1. monoclinic AgGaTe2O8 in No. 12: DFT-PBEsol volume per atom 14.7 Å³/atom
2. orthorhombic NaHO in No. 36: DFT (LDA) volume per atom 9.0 Å³/atom; vs observed: NaHO (P21/m): volume = 10.98 Å³/atom (diffraction)